Computed values

* RaIrPtSe6 (P312): rMS-RPBEl volume 30.1 Å³ per atom
* Ta3SnGe5 (C2): DFT (r2SCAN) density of states within about 0.2 eV of the Fermi level 0.355 states/eV per atom
* SrPt2GaAl (I-4m2): hybrid DFT (HSE06) density of states within about 0.2 eV of the Fermi level 0.395 states/eV per atom
* UGa2 (P6/mmm): DFT (r2SCAN) (remark: doubtful: the cell's symmetry or starting geometry may have kept it from a lower structure) density of states within about 0.2 eV of the Fermi level 0.802 states/eV per atom, mean Fermi velocity 4.079 10⁵ m/s, spin polarisation near the Fermi level 28.52 %, largest spin moment on one atom 2.373 μB [expt.: ordered moment = 3 μB (for U, neutron diffraction)]
* Sc2CuAl3 (P3m1), on the lattice of Sc2CuGa3: DFT (r2SCAN) bulk modulus 103 GPa
* Cu5Sn (C2/m): DFT (r2SCAN) formation energy 0.05 eV per atom
* Y3Co2Zn (P4/mmm): DFT (PBEsol) computed band gap 0.00 eV
* AgAlIBr3 (P1): DFT (PBEsol) (remark: doubtful) hole mass (harmonic mean over directions) 1.384 m_e
* Rh2Cd3 (P-3m1): HSE12s density of states within about 0.2 eV of the Fermi level 0.253 states/eV per atom
* C8H18N2Te4 (C2/m): DFT-LDA computed smallest direct gap 0.992 eV
* Mg4Ga2N (I4_1/amd): PET-MAD-S 1.6 (machine-learned potential) elastic constant C44 61.81 GPa, Poisson's ratio (Hill average) 0.195, longitudinal speed of sound in a polycrystal 6.142 km/s, transverse speed of sound in a polycrystal 3.780 km/s, elastic Debye temperature 492.2 K
* Ca3Lu3As2PS3 (Cm): DFT (PBEsol) (remark: doubtful: the gap is so narrow that the bands may be crossed or inverted) computed band gap 0.12 eV
* In2Al4N3As3 (P3m1): N12 density of states within about 0.4 eV of the Fermi level 0.116 states/eV per atom
* Zr2TaTe6 (C2/m): vdW-DF3-opt1 computed band gap 0.00 eV
* MoAg (R-3m): MACE-MPA-0 (machine-learned potential) (remark: without LO-TO splitting) highest zone-center phonon frequency 156 cm⁻¹
* TiGaBr6 (R-3): hybrid DFT (HSE06) density of states within about 0.2 eV of the Fermi level 0.221 states/eV per atom